Within r2SCAN+D3(BJ), a neutral vacant Li site in tetragonal antiperovskite Li₂HOCl (periodic cell with 40 atoms) is found to have a mean outward shift of the defect site's first shell of neighbours of 0.040 Å.
Within r2SCAN+rVV10, Cr9Li2Si16 in P1 (far pair) (remark: doubtful: it includes the strain energy of another functional's geometry) is found to have an interaction energy of the pair (negative for attraction) of 0.159 eV.
Zn-site Sn in Y₄Ag₃Zn in P4/mmm (1 of 4 replaced) was studied in GGA-PBEsol, where its density of states within about 0.4 eV of the Fermi level equals 0.858 states/eV per atom.
Mg₂TaN₃ in C2/c was studied in SevenNet-0 (machine-learned potential), where its bulk modulus equals 142 GPa.
Within GGA-PBEsol, Ag₈SbAsP in C2 is found to have a formation energy of 0.12 eV/atom.
Within HSEsol, the (001) surface of Hf3N4 in C2/m (16.2 Å film) is found to have an ionization potential of 5.87 eV.
The (110) surface of TiTaCo2 in P4/mmm (8.0 Å film) was studied in r²SCAN, where its surface energy equals 2.39 J/m2.
A neutral In interstitial in MgZr5In6 in P-1 (24-atom cell, from the pure elements) was studied in r²SCAN, where its formation energy equals 2.23 eV.
Within HSE, In₄AlP₂Sb₃ in P1 is found to have a calculated widest gap near the Fermi level of 0.514 eV and a calculated gap between filled and empty levels of 0.514 eV.
RbCd4P2Bi in C2/m was studied in r²SCAN, where its density of states within about 0.4 eV of the Fermi level equals 0.106 states/eV per atom.
MnP-type platinum monosilicide(001) (8.9 Å thick) was studied in r²SCAN, where its work function equals 4.93 eV. Experimentally, PtSi (Pnma) has a work function of 5.4 eV (approximate mid-value of reported values).
HfPo in P6₃/mmc was studied in GGA-PBEsol, where its volume equals 24.6 Å³/atom. As measured, it has a volume of 23.95 Å³/atom (diffraction).